{"formula": "tetragonal Ta4FePt", "sg": "P4/mcc", "case": "(101)-oriented surface, t_film = 3.9 Å", "xc": "GGA-PBEsol", "surface energy σ [J/m^2]": 2.85}
{"formula": "ZrSiO4", "sg": "C2/c", "xc": "GGA-PBEsol", "remark": "doubtful: it relaxed to a cell whose proportions differ from the given one's by over 8%", "atomic volume [Å^3/atom]": 9.8, "expt.": "ZrSiO4 (I41/amd): volume = 10.99 Å³/atom (diffraction)"}
{"formula": "HgZn2S2Se", "sg": "R3m", "xc": "HSE06 hybrid DFT", "theoretical band gap [eV]": 1.02}
{"formula": "trigonal Ga3AlAs4", "sg": "P3m1", "case": "As_Ga^{0} center (site 2 of 6), 48-atom host supercell, chemical potentials taken from the elemental phases", "xc": "GGA-PBEsol", "formation enthalpy [eV]": 1.98}
{"formula": "trigonal Al4PAs3", "sg": "P3m1", "xc": "WC", "remark": "doubtful: it includes the strain energy of another functional's geometry", "ΔHf [eV per atom]": -0.48}
{"formula": "tetragonal ScTi4In5", "sg": "P4/mmm", "xc": "r²SCAN+D3(BJ)", "ΔHf [eV per atom]": -0.33}
{"formula": "monoclinic YAg9Bi2", "sg": "C2/m", "case": "V_Ag^{0} center (site 1 of 3), 36-atom supercell", "xc": "r2SCAN meta-GGA", "mean outward relaxation of the nearest neighbours around the defect [Å]": -0.052, "maximum host-atom displacement Δr_max [Å]": 0.073}
{"formula": "Zr2TiS6", "case": "V_S^{0} center (next to 2 Ti and 1 Zr) in a sheet, 27-atom supercell", "xc": "HISS", "remark": "doubtful", "theoretical largest eigenvalue gap in the neighborhood of the Fermi level [eV]": 1.216, "theoretical E_gap (HOMO-LUMO) [eV]": 1.216}
{"formula": "monoclinic In6Ga4AsP5Sb4", "sg": "C2", "xc": "r2SCAN meta-GGA", "calculated density [g/cm3]": 5.149, "average distance from each atom to its closest neighbor [Å]": 2.552, "lattice parameter along the a axis [Å]": 6.000, "lattice parameter b [Å]": 30.19, "lattice parameter c [Å]": 5.999, "conventional unit-cell parameter β [degrees]": 90.00}
{"formula": "cubic RbK2P", "sg": "Fm-3m", "case": "(110)-oriented surface, t_film = 11.2 Å", "xc": "HSE06 hybrid DFT", "average distance from each atom to its closest neighbor [Å]": 3.382, "geometric slab thickness excluding atomic radii [Å]": 9.353, "shortest interatomic distance d_min [Å]": 3.320}
{"formula": "monoclinic SrAgCrSe3", "sg": "P21/m", "case": "V_Cr^{0} center, 24-atom supercell", "xc": "r²SCAN+rVV10", "remark": "doubtful: the moment doesn't fit the electron count, so bands are partly filled on this k-mesh", "total spin magnetic moment of the cell [μB]": 7.322, "largest single-site spin moment (m_max) [μB]": 3.033}
{"formula": "tetragonal SrCoZnP", "sg": "P4/nmm", "case": "(101)-oriented surface, t_film = 7.0 Å", "xc": "GGA-PBEsol", "surface energy σ [J/m^2]": 0.76}
{"formula": "hexagonal SrZnOTe", "sg": "P63mc", "case": "(11-20)-oriented surface, t_film = 4.2 Å", "xc": "r2SCAN meta-GGA", "electron affinity [eV]": 1.94}
{"formula": "tetragonal IrWO4", "sg": "I41md", "xc": "vdW-DF-cx", "density of states N(E) averaged over approximately EF ± 0.4 eV [states/eV per atom]": 0.468}
{"formula": "monoclinic ZrTi4Ir", "sg": "C2/m", "xc": "r2SCAN meta-GGA", "lattice parameter along the a axis [Å]": 9.808, "lattice parameter b [Å]": 4.527, "lattice parameter c [Å]": 5.581}
{"formula": "tetragonal Cs2BaSrTe2F2", "sg": "P4mm", "xc": "SevenNet-0 (machine-learned potential)", "atomic volume [Å^3/atom]": 33.4}
{"formula": "MoAl4", "sg": "Cm", "case": "Cd substituting for Mo (10-fold site), 1 in 6", "xc": "r2SCAN meta-GGA", "lattice parameter along the a axis [Å]": 5.268, "lattice parameter b [Å]": 17.89, "lattice parameter c [Å]": 5.124, "average nearest-neighbor distance at the 10-coordinate dopant site [Å]": 2.823, "per-atom volume change ΔV/V0 [%]": 0.666}
{"formula": "tetragonal GaMoO4F", "sg": "P4/nmm", "case": "(100)-oriented surface, t_film = 10.2 Å", "xc": "GGA-PBEsol", "theoretical band gap [eV]": 3.07}
{"formula": "orthorhombic ZrSnTe4", "sg": "Cmc21", "xc": "r²SCAN+rVV10", "ΔHf [eV per atom]": -0.64}
{"formula": "16H polytype of cadmium iodide", "sg": "P63mc", "case": "two-dimensional crystal, 2 ML", "xc": "rev-vdW-DF2", "electron affinity [eV]": 4.15}
{"formula": "monoclinic Ti9Ta2Pd16", "sg": "Cm", "case": "near pair", "xc": "r2SCAN meta-GGA", "d_min(Ta–Ta) [Å]": 2.668}
{"formula": "ZnCdN12", "sg": "P1", "xc": "PET-OMAD-S (machine-learned potential)", "atomic volume [Å^3/atom]": 15.5}
{"formula": "orthorhombic Ca2CdSb2", "sg": "Pnma", "case": "(001)-oriented surface, t_film = 8.7 Å", "xc": "r2SCAN meta-GGA", "surface energy σ [J/m^2]": 0.62}
{"formula": "cubic MgYIr4", "sg": "F-43m", "case": "Y_Ir^{0} center, 24-atom supercell", "xc": "WC", "density of states N(E) averaged over approximately EF ± 0.4 eV [states/eV per atom]": 0.732}